Computed values

Crystal  Symmetry  Case  Method  Result  measured
HfSi2GeO8  Cmm2  -  LC-ωPBE  calculated min. direct gap 10.45 eV  -
BaCdB2O5  C2  -  sX-LDA  calculated min. direct gap 4.641 eV  -
Na5H4Cl  Immm  -  hybrid DFT (HSE06)  calculated min. direct gap 4.930 eV; polycrystalline shear modulus in the Voigt-Reuss-Hill approximation 17.20 GPa; Hill-averaged Young's modulus 41.50 GPa; VRH Poisson's ratio 0.206; longitudinal wave speed c_L in a polycrystal 5.421 km/s; v_t (polycrystal) 3.298 km/s  -
LiAgAl2Te4  I-4  -  hybrid DFT (HSE06)  calculated min. direct gap 2.748 eV  -
zinc-blende GaN  F-43m  +3% shear strain between [110] and [001]  hybrid DFT (HSE06)  calculated min. direct gap 2.890 eV  unstrained GaN (zincblende, F-43m): band gap 3.3 eV (0 K)
Ag2SiSe3  P21/c  -3.6% uniaxial strain along [010]  r2SCAN50  calculated min. direct gap 4.492 eV  -
ordered In0.5Al0.5N  R3m  +0.8% isotropic strain within the (10-10) plane  hybrid DFT (HSE06)  calculated min. direct gap 1.839 eV  In0.5Al0.5N (alloy, wurtzite, P63mc): optical gap 2.56 eV (film, sputtered on sapphire, degenerate n-type 10^20-10^21 cm-3, Burstein-Moss shifted)
hexagonal WSi2  P6222  ε = +1.6% along [11-20], all other strain components zero  hybrid DFT (HSE06)  calculated min. direct gap 1.047 eV  -
ordered Cd0.5Hg0.25Zn0.25S  P3m1  -  BLYP  calculated min. direct gap 0.577 eV  -
BeZnTe2  P-4m2  -  MS0  calculated min. direct gap 2.376 eV  -
orthorhombic V2O5  Pmmn  +4.5% uniaxial strain parallel to [010]  GW (G0W0@r2SCAN)  calculated min. direct gap 3.775 eV  unstrained V2O5 (Pmmn): smallest direct gap 2.3 eV (powder, diffuse reflectance)
Al3B4N7  R3m  -  hybrid DFT (HSE06)  calculated min. direct gap 5.461 eV  -